Simulation summary

1. tetragonal WSi2 [I4/mmm], -1.5% biaxial strain in the (001) plane: PET-OMat-S (machine-learned potential) (remark: without LO-TO splitting) ω_max(Γ) 430 1/cm; vs expt.: WSi2 (I4/mmm): highest zone-centre phonon = 450 cm⁻¹ (film, Raman scattering)
2. AgO [P4_2/mmc, no. 131], -0.8% isotropic strain within the (001) plane: PBEsol (remark: without LO-TO splitting) ω_max(Γ) 480 1/cm
3. AlB2-type YB2, biaxially strained by +2% in the (0001) plane, cell otherwise fixed: PET-MAD-S 1.6 (machine-learned potential) (remark: without LO-TO splitting) ω_max(Γ) 545 1/cm
4. Cu6S4SeTe [P3m1, no. 156]: PET-MAD-S 1.6 (machine-learned potential) (remark: without LO-TO splitting) ω_max(Γ) 344 1/cm
5. 2H-Si0.5Ge0.5: PBEsol (remark: without LO-TO splitting) ω_max(Γ) 407 1/cm; vs expt.: Si0.5Ge0.5 (diamond-type random alloy, Fd-3m): highest zone-centre phonon = 490 cm⁻¹ (film, 300 K, Raman scattering)
6. Al2AgCu [P-6m2]: EAM (force field) (remark: doubtful: it relaxed to a cell whose proportions differ from the given one's by over 8%; without LO-TO splitting) ω_max(Γ) 276 1/cm
7. 2H-SiC [P6_3mc, no. 186], +0.75% isotropic strain within the (0001) plane: non-SCC DFTB (tight binding) (remark: without LO-TO splitting) ω_max(Γ) 768 1/cm; vs expt.: unstrained SiC (3-layer polytype, F-43m): highest zone-centre phonon = 795 cm⁻¹ (Raman)
8. ordered W0.5Mo0.5Se2 [P-6m2, no. 187], +3% isotropic strain within the (0001) plane: PBE+D3(BJ) (remark: without LO-TO splitting) ω_max(Γ) 340 1/cm
9. In5GaP6 [P-4m2, no. 115]: PET-OMat-S+D3(BJ) (machine-learned potential) (remark: without LO-TO splitting) ω_max(Γ) 344 1/cm
10. LaScO3 [P3m1, no. 156], constrained to the LaYO3 lattice: PBEsol (remark: without LO-TO splitting) ω_max(Γ) 580 1/cm
11. Ba2ZrSnO6 [P4/mmm, no. 123]: MACE-MPA-0+D3(BJ) (machine-learned potential) (remark: without LO-TO splitting) ω_max(Γ) 685 1/cm
12. Ti2PSn [P6_3/mmc, no. 194]: PET-OMat-S (machine-learned potential) (remark: without LO-TO splitting) ω_max(Γ) 418 1/cm
13. ordered GaP0.25As0.75 [Amm2, no. 38]: PBEsol (remark: without LO-TO splitting) ω_max(Γ) 339 1/cm
14. zinc-blende AlP [F-43m, no. 216]: PBE+D3(BJ) (remark: without LO-TO splitting) ω_max(Γ) 445 1/cm; vs expt.: zone-centre TO phonon = 54.5 meV (zincblende)
15. NaCl-type AlSb: LDA (remark: without LO-TO splitting) ω_max(Γ) 180 1/cm; vs expt.: AlSb (F-43m): highest zone-centre phonon = 319 cm⁻¹ (infrared reststrahlen reflectivity)
16. ScGa2AlO6 [R3, no. 146]: PBE (remark: without LO-TO splitting) ω_max(Γ) 656 1/cm
17. YMg4In [F-43m, no. 216]: PET-OMat-S (machine-learned potential) (remark: without LO-TO splitting) ω_max(Γ) 333 1/cm
18. TiSiC2 [P3m1, no. 156]: PBEsol (remark: without LO-TO splitting) ω_max(Γ) 721 1/cm
19. Ba3HfTi2O9 [Cm]: MACE-MPA-0 (machine-learned potential) (remark: without LO-TO splitting) ω_max(Γ) 760 1/cm
20. Na2TaNbO6 [P4/mmm]: SevenNet-0 (machine-learned potential) (remark: without LO-TO splitting) ω_max(Γ) 894 1/cm
21. MgGeN2 [P3m1], -0.5% biaxial strain in the (0001) plane: PET-MAD-S 1.6 (machine-learned potential) (remark: without LO-TO splitting) ω_max(Γ) 855 1/cm
22. MgO, -1.6% isotropic strain within the (111) plane: PBE (remark: without LO-TO splitting) ω_max(Γ) 399 1/cm; vs expt.: unstrained MgO (rocksalt, Fm-3m): highest zone-centre phonon = 396 cm⁻¹ (single crystal, 300 K, infrared spectroscopic ellipsometry)
23. PtCo4Al7 [Pmmm, no. 47]: SevenNet-l3i5 (machine-learned potential) (remark: without LO-TO splitting) ω_max(Γ) 420 1/cm
24. HfN [P63/mmc], -0.8% uniaxial strain along [0001]: r2SCAN (remark: without LO-TO splitting) ω_max(Γ) 674 1/cm
25. Zn2SeTe [R3m]: Stillinger-Weber (force field) (remark: without LO-TO splitting) ω_max(Γ) 314 1/cm
26. Ge2Si [I-4m2], -1% biaxial strain in the (110) plane: PBEsol (remark: without LO-TO splitting) ω_max(Γ) 405 1/cm
27. ordered Ge0.125Si0.875 [P3m1, no. 156]: PBEsol (remark: without LO-TO splitting) ω_max(Γ) 497 1/cm
28. B2 AuCd [Pm-3m]: PET-MAD-S 1.6 (machine-learned potential) (remark: without LO-TO splitting) ω_max(Γ) 113 1/cm
29. Sc2Ge2Te5 [P-3m1, no. 164], -1% isotropic strain within the (0001) plane: LDA (remark: without LO-TO splitting) ω_max(Γ) 254 1/cm
30. Sn3Si7C2 [P3m1]: PET-OMAD-S (machine-learned potential) (remark: without LO-TO splitting) ω_max(Γ) 775 1/cm
31. HgZnSe2 [P3m1]: SevenNet-0 (machine-learned potential) (remark: without LO-TO splitting) ω_max(Γ) 180 1/cm
32. Ba2TiRuO6 [P4/mmm, no. 123]: MACE-MPA-0 (machine-learned potential) (remark: without LO-TO splitting) ω_max(Γ) 561 1/cm